Crystal; Space group; Case; Functional; Remark; Result; observed
RuNiPtAl; F-43m; -; PET-OMat-S (machine-learned potential); -; "elastic tensor component C11 145.5 GPa; elastic tensor component C12 215.8 GPa; elastic tensor component C44 50.08 GPa"; -
ordered Mg0.5Hg0.5S0.75Se0.25; Cmm2; -; GGA-PBEsol; -; "crystallographic density D_x 5.238 g/cm3; nearest-neighbor distance averaged over all atoms 2.490 Å; cell parameter a 8.311 Å; unit-cell edge length b 8.335 Å; lattice constant c 5.720 Å; ⟨d⟩ from the Hg site to its 4 NNs 2.575 Å"; -
Bi2O2Se; I4/mmm; strained +0.75% in shear between [001] and [100]; HSE; -; "nearest-neighbor distance averaged over all atoms 2.493 Å; distance from selenium to the closest atom in its first coordination shell 3.265 Å; distance from Se to its farthest first-shell neighbor 3.876 Å"; -
In4N3P; Cm; -; r²SCAN; -; "reflectance R at λ = 589 nm 23.89 %; index of refraction at 589 nm 2.830; k (589 nm) 0.451; index of refraction at 193 nm 2.125; k (193 nm) 1.611"; -
Mn2AlB2 MAB phase; -; uniaxially strained by -2% along [001]; HSE; -; "density of states within about 0.2 eV of the Fermi energy 0.101 states/eV per atom; near-E_F spin polarization 99.00 %; highest spin magnetic moment among all atomic sites 0.617 μ_B; E_strained − E_unstrained 6.384 meV/atom; axial stress under uniaxial loading (tensile positive) -11.85 GPa"; unstrained Mn2AlB2 (Cmmm): ordered moment = 0.71 μB (for Mn, at 1.6 K, by neutron diffraction)
ZrNb2C2; Immm; -; GGA-PBEsol; -; V/N 13.8 Å3/atom; -
ordered MgSe0.125Te0.875; Fmm2; -; HSE; -; V/N 32.6 Å3/atom; -
CuPdSn2S6; Cm; -; rev-vdW-DF2; -; V/N 23.0 Å3/atom; -
CaSn2Se3; Immm; -; PET-OMat-S (machine-learned potential); without LO-TO splitting; top zone-centre optical mode 175 1/cm; -
SrLaCd2Si2; Pmma; -; WC; -; density of states within about 0.4 eV of the Fermi energy 0.534 states/eV per atom; -
columbite-type SnO2; -; -; vdW-DF; -; V/N 13.1 Å3/atom; SnO2 (P42/mnm): volume = 11.91 Å³/atom (diffraction)
Y6FeBi2; P-62m; -; MACE-MPA-0 (machine-learned potential); -; V/N 28.2 Å3/atom; -
VWS4; C2/m; -; r2SCAN+D3(BJ); -; formation enthalpy -1.02 eV per atom; -
Cu2InGaO4; P-6m2; -; r2SCAN+D3(BJ)-ATM; doubtful; hole effective mass (harmonic mean over directions) 3.188 m₀; -
Au2SnBi; P-6m2; P-6m2 ordering, 100% unlike pairs; GGA-PBEsol; -; "density of states within about 0.4 eV of the Fermi energy 0.403 states/eV per atom; energy relative to the ordered P3m1 structure 2.189 meV/atom"; -
MgHg2SeTe2; Immm; -; SevenNet-0 (machine-learned potential); -; V/N 27.2 Å3/atom; -